[PBEsol] wurtzite gallium mononitride, +1% biaxial strain in the (0001) plane: volume = 11.5 Å³/atom [measured: unstrained GaN (P63mc): volume 11.52 Å³/atom (diffraction)]
[r²SCAN] ordered Ta0.4Nb0.6As (space group C2/m): volume = 18.8 Å³/atom
[MACE-MPA-0+D3(BJ) (machine-learned potential)] ordered GaP0.5Sb0.5 (space group P-4m2): volume = 24.1 Å³/atom
[PBEsol] CoPdNi2Ge4 (space group Pm): volume = 13.7 Å³/atom
[r²SCAN] In3Al3N5P (space group P3m1), +1.5% biaxial strain in the (0001) plane: volume = 14.7 Å³/atom
[PET-OMat-S (machine-learned potential)] InGa3AlAs5 (space group R3m): volume = 24.9 Å³/atom
[PBEsol] NiAs-type SnCu (space group P63/mmc): volume = 18.3 Å³/atom [measured: volume 19.33 Å³/atom (diffraction)]
[PBEsol] WMo2N3 (space group P-3m1), +2% biaxial strain in the (0001) plane: volume = 10.1 Å³/atom
[GFN1-xTB (tight binding)] In5BN6 (space group P31m): volume = 15.0 Å³/atom
[PBE] SiSn (space group Pmma), -1% uniaxial strain along [010]: volume = 27.5 Å³/atom
[PBE+D3(BJ)] SnPtSe4 (space group P-3m1): volume = 22.6 Å³/atom
[PBEsol] Y2TeSe (space group R-3m): volume = 25.6 Å³/atom